Compound & Symmetry & Case & Functional & Remark & Result & expt. \\
\hline
C28H14O6 & No. 14 & at 4 GPa & MVS & - & mean electron effective mass 1.91 electron masses & - \\
Sn3S5Te & No. 157 & - & rev-vdW-DF2 & - & volume 24.8 Å³ per atom & - \\
In3Al3P5Sb & No. 156 & - & LAK & - & onset of strong absorption (10 per μm) 2.982 eV; reflectance at 589 nm 27.86 %; refractive index at 589 nm 3.234; extinction coefficient at 589 nm 0.078; refractive index at 193 nm 1.585; extinction coefficient at 193 nm 2.681 & - \\
Heusler VFe2Al & - & (001) biaxial strain, ε = -1% & PET-OMat-S (machine-learned potential) & - & volume 11.4 Å³ per atom & - \\
C32H22Br2O2 & No. 2 & at 2 GPa & rVV10 & doubtful: two programs disagree under rVV10 & mean electron effective mass 4.40 electron masses & - \\
manganese aluminum & No. 221 & - & DFT-PBEsol & - & net magnetic moment 0.92 μB per atom & - \\
Ni5CuSb2 & No. 160 & ordered, space group R3m, 25% unlike pairs & MACE-MPA-0 (machine-learned potential) & - & volume 13.9 Å³ per atom & - \\
Mg2Al2Se5 & No. 164 & shear strain of +3% between the [1-100] and [0001] directions & TM & - & mean electron effective mass 0.21 electron masses & - \\
V5CoGe2 & No. 115 & lattice parameters set to V5CoSi2 values & DFT (LDA) & - & density of states within about 0.2 eV of the Fermi level 0.765 states/eV per atom & - \\
CdTeMoO6 & P21212 & on the lattice of CoTeMoO6 & evGW@r²SCAN & - & calculated band gap 5.06 eV & unstrained CdTeMoO6 (tetragonal, P-421m): band gap = 3.59 eV \\
CrTa2CN2 & No. 139 & - & HISS & - & calculated band gap 0.00 eV & - \\
NiPd2CuSn4 & C2/m & - & SevenNet-l3i5 (machine-learned potential) & - & bulk modulus 92 GPa & - \\
ZrRuFeGe & No. 216 & - & DFT (r2SCAN) & - & calculated band gap 0.36 eV & - \\
Mn4C3O & No. 65 & - & DFT-PBEsol & - & formation energy -0.19 eV per atom & - \\
Au8Li & No. 139 & - & MACE-MPA-0 (machine-learned potential) & - & shear modulus (Hill average) 22.44 GPa; Young's modulus (Hill average) 63.34 GPa; elastic constant C11 154.3 GPa; elastic constant C12 95.32 GPa; elastic constant C13 110.0 GPa; elastic constant C33 135.9 GPa & - \\
anti-ReO3 copper(I) nitride & - & (110) biaxial strain, ε = +1.6% & DFT (r2SCAN) & - & volume 13.8 Å³ per atom & unstrained Cu3N (Pm-3m): volume = 13.87 Å³/atom (diffraction) \\